orthorhombic ZnGeN2 (space group Pna21), -2% uniaxial strain along [100] by DFT-r2SCAN -> lattice parameter along the a axis 5.338 angstrom, lattice parameter b 6.473 angstrom, unit cell dimension c 5.202 angstrom, density 6.135 g/cm^3, mean distance to the closest neighbouring atom 1.893 angstrom, shortest center-to-vertex distance in the Zn coordination polyhedron 2.024 angstrom [expt.: ZnGeN2 (Pna21): a = 5.467, b = 6.446, c = 5.191 Å (powder XRD, on the paper's own axes)]
Ta4CuAgAl6 (space group C2/m) by DFT-r2SCAN -> ΔEf -0.2 eV per atom
ZnRh₃Ag₂ (space group P4/mmm), lattice fixed to that of Ag₂Cu₃Zn by WC -> calculated energy gap 0.0 eV
AsPO4 (space group Cmcm) by DFT-PBEsol -> frequency of the lowest Γ-point optical mode (negative values denote imaginary frequencies) -34.00 1/cm, mean clamped-ion dielectric constant 3.745, directionally averaged long-wavelength refractive index 1.935
fcc Ca, -1.5% axial strain in the [111] direction by DFT (LDA) -> DOS within ~0.2 eV of EF 1.181 states/eV per atom, ⟨vF⟩ 2.917 10⁵ m/s, direction-averaged ωp 3.143 eV, bare in-plane plasma frequency ωp,ab 3.227 eV, unscreened plasma frequency along c 2.969 eV, ρ × λ (directional average) 15.57 10⁻¹⁶ Ω m²
ZnCdSSe (space group P3m1), (0001)-plane biaxial strain: -0.8% by DFT-HSE06 -> frequency of the lowest Γ-point optical mode (negative values denote imaginary frequencies) 27.09 1/cm
bcc Mo, (110)-plane biaxial strain: -1.6% by DFT-PBEsol -> room-temperature resistivity 5 μΩ·cm [expt.: unstrained Mo (bcc, Im-3m): resistivity 5.2 μΩ cm (273 K)]
GaInN₂ (space group R3̄m), 1.5 GPa by PET-MAD-S 1.6 (machine-learned potential) -> cell volume per atom 11 Å3/atom
In₃CuSb₂Te₂ (space group P4̄m2), -3% axial strain in the [100] direction by rev-vdW-DF2 (remark: doubtful: the cell isn't fully relaxed) -> cell volume per atom 34 Å3/atom
Ga₃InAsSb₃ (space group Cm), 3 GPa by DFT-HSE06 -> DOS within ~0.2 eV of EF 0.334 states/eV per atom
InRbSbH (space group P3m1) by DFT-r2SCAN -> cell volume per atom 30 Å3/atom
Cs2NaInBr2Cl4 (space group I4/mmm) by r2SCAN+D3(BJ) -> ε(0) 7